First-principles data

Calculations on monoclinic ordered Hf0.5Zr0.5Mo2O8 (No. 12) with rev-vdW-DF2 yield a volume of 15.0 Å³/atom. With BEEF-vdW, we obtain for trigonal ordered Ba0.5Sr0.5IrO3 (No. 156) a volume of 15.2 Å³/atom. Calculations on tetragonal In5AgMg4 (No. 123) with r²SCAN yield a volume of 22.2 Å³/atom. With MACE-MPA-0 (machine-learned potential), we obtain for orthorhombic PtIr5 (No. 65) a volume of 14.5 Å³/atom. With EAM (force field), we obtain for Fe2Pd8Pt (C2/m) a volume of 14.2 Å³/atom. With PBEsol, we obtain for tetragonal CrW2ZrN2 (No. 99) a volume of 11.8 Å³/atom. With PBEsol, we obtain for Hf3Si2 (P4/mbm) a volume of 17.6 Å³/atom. Calculations on tetragonal NiRb2H4 (No. 139) with GAM yield a volume of 21.0 Å³/atom. With PBEsol, we obtain for cubic TlFrCl3 (No. 225) a volume of 33.9 Å³/atom. With PBEsol, we obtain for Y6Bi5Te (C2/m) a volume of 30.0 Å³/atom. Calculations on tetragonal AlGa2NP2 (No. 119) with r²SCAN yield a volume of 17.0 Å³/atom. With r²SCAN, we obtain for Ta3PdPt2 (P4/mmm) a volume of 16.1 Å³/atom. With PBEsol, we obtain for elpasolite cesium sodium lanthanum chloride (No. 225) a volume of 32.4 Å³/atom. With PBEsol, we obtain for triclinic PtNi7Ba4P12 (No. 2) a volume of 19.6 Å³/atom. Calculations on monoclinic TiAgLiCs2Te4 (No. 3) with PBEsol yield a volume of 35.0 Å³/atom. Calculations on rhombohedral La8Ge3Se5 (No. 166) with PET-OMat-S (machine-learned potential) yield a volume of 29.6 Å³/atom. With r²SCAN+D3(BJ), we obtain for monoclinic BiBr3 (bismuth(III) bromide) (No. 14) a volume of 35.7 Å³/atom. When BiBr3 (C2/m) is measured, the volume is 36.37 Å³/atom (diffraction). With r²SCAN, we obtain for monoclinic Pb6S2SeTe3 (No. 12) a volume of 31.0 Å³/atom. Calculations on monoclinic In2Au3Pd2 (No. 12) with r²SCAN yield a volume of 17.7 Å³/atom. Calculations on Ni5Co2Cu4 (Cm) with MACE-MPA-0 (machine-learned potential) yield a volume of 11.3 Å³/atom. With PET-OMAD-S (machine-learned potential), we obtain for β-OsP4 (P-1) a volume of 15.4 Å³/atom. Calculations on tetragonal BaLi2As2 (No. 139) with r²SCAN yield a volume of 22.1 Å³/atom. Calculations on tetragonal IrNi3Mo2Hg2 (No. 107) with PBEsol yield a volume of 14.3 Å³/atom. Calculations on Fr2As3 (Fmmm) with PET-MAD-S 1.6 (machine-learned potential) yield a volume of 43.1 Å³/atom.